## 2H-SnS2, nanosheet, 2L
HSEsol results
calculated smallest valence-to-conduction band gap at the same k-point: 2.523 eV
measured: bulk SnS2 (P-3m1): smallest direct gap 2.88 eV (optical measurement)

## rhombohedral SbI3, nanosheet, 1L
r²SCAN+D3(BJ) results
calculated smallest valence-to-conduction band gap at the same k-point: 2.550 eV
measured: bulk SbI3 (R-3): band gap 2.3 eV

## NaSi2 (001) (P4_132, no. 213), 6.4-Å-thick slab
DFT-HSE06 results
calculated smallest valence-to-conduction band gap at the same k-point: 0.597 eV

## beta-InSe (P6_3/mmc, no. 194), nanosheet, 3L
HSE06@PBE results
calculated smallest valence-to-conduction band gap at the same k-point: 1.400 eV
measured: InSe (P63/mmc): band gap 1.34 eV (as the energy of the lowest free exciton, at 17 K, by optical absorption, on a single crystal)

## LuF3 (11-20) (P-3m1, no. 164), 7.7-Å-thick slab
DFT-HSE06 results
calculated smallest valence-to-conduction band gap at the same k-point: 8.832 eV

## WTeSe (Pm, no. 6), nanosheet, 1L
PBE+D3(BJ) results
remark: doubtful: the gap is so narrow that the bands may be crossed or inverted
calculated smallest valence-to-conduction band gap at the same k-point: 0.276 eV

## ordered In0.5Ga0.5S0.5Se0.5 (P3m1, no. 156), nanosheet, 1L
optB88-vdW results
calculated smallest valence-to-conduction band gap at the same k-point: 1.415 eV

## CsBrF6 (11-20) (R-3, no. 148), 4.0-Å-thick slab
HSE06@PBE results
calculated smallest valence-to-conduction band gap at the same k-point: 4.981 eV

## PbCl2-type SrF2 (010), 3.8-Å-thick slab
HSE06@PBE results
calculated smallest valence-to-conduction band gap at the same k-point: 8.899 eV

## HfSSe (R3m, no. 160), nanosheet, 1L
PBE0@PBE results
calculated smallest valence-to-conduction band gap at the same k-point: 2.832 eV

## ordered Mg0.25Cd0.25Zn0.5O (010) (Cm, no. 8), 6.7-Å-thick slab
HSE06@PBE results
calculated smallest valence-to-conduction band gap at the same k-point: 3.018 eV

## Sb2SSeTe (R3m, no. 160), nanosheet, 2L
HSE06@PBE results
calculated smallest valence-to-conduction band gap at the same k-point: 0.683 eV

## TaYO4 (100) (I-4m2, no. 119), 4.0-Å-thick slab
revPBE results
calculated smallest valence-to-conduction band gap at the same k-point: 4.729 eV
measured: bulk TaYO4 (C2/c): band gap 5.0 eV (transmittance)

## Se2SiO6 (010) (P2_1/c, no. 14), 6.5-Å-thick slab
DFT-HSE06 results
calculated smallest valence-to-conduction band gap at the same k-point: 3.799 eV

## Ga3In3Sb2As4 (010) (Cm, no. 8), 6.4-Å-thick slab
PBEsol0 results
calculated smallest valence-to-conduction band gap at the same k-point: 1.597 eV

## AlGa2As3 (P3m1, no. 156)
DFT-PBEsol results
calculated smallest valence-to-conduction band gap at the same k-point: 0.703 eV